Computed values

When the (010) surface of HfZr2TiN4 (C2/m) (4.7 Å film) is calculated with HSE06 hybrid DFT, the calculated band gap is 0.00 eV.

When a two-dimensional crystal of MoSe$_4$Ti (Cm) (3-layer-thick film) is calculated with HSE06+D3(BJ), the calculated band gap is 0.00 eV.

We ran r2SCAN+D3(BJ) on a sheet of MgMoO4 (C2/c) (2 layers) and found that its calculated band gap is 3.52 eV. When MgMoO4 (C2/m) is measured, the optical gap is 4.97 eV (the energy at which the edge's Urbach tails converge, from 100 to 500 K, by optical absorption, on a single crystal).

When the (110) surface of BiGaHf$_2$Pt$_2$ (I$\bar{4}$2d) (d$_{slab}$ = 8.9 Å) is calculated with r2SCAN meta-GGA, the calculated band gap is 0.00 eV.

We ran HSE06 hybrid DFT on the (010) surface of Ba$_5$S$_6$Sn (C2/m) (d$_{slab}$ = 6.6 Å) and found that its calculated band gap is 1.49 eV.

When F$_2$O$_9$Pb$_2$Ti$_4$ (C2/m) is calculated with HSEsol, the calculated band gap is 3.65 eV. When F2O9Pb2Ti4 (C2/m) is measured, the optical gap is 3.0 eV (at an unstated temperature, by diffuse reflectance spectroscopy).

We ran r2SCAN meta-GGA on the (110) surface of Cr$_2$N$_2$TiW (P4mm) (d$_{slab}$ = 6.2 Å) and found that its calculated band gap is 0.00 eV.

We ran B1WC on CdO$_3$Zn$_2$ (Cmc2$_1$) and found that its calculated band gap is 1.60 eV.

We ran DFT (PBEsol) on the (110) surface of Co$_2$La$_6$N (C2/m) (d$_{slab}$ = 3.7 Å) and found that its calculated band gap is 0.00 eV.

When Pb$_6$S$_2$Se$_3$Te (Cm) is calculated with HISS, the calculated band gap is 0.99 eV.

When the (010) surface of LaRuSi$_2$ (P2$_1$/m) (d$_{slab}$ = 6.1 Å) is calculated with HISS+SOC, the calculated band gap is 0.00 eV.

When the (010) surface of V5Cu (Cmmm) (6.0 Å film) is calculated with r2SCAN meta-GGA, the calculated band gap is 0.00 eV.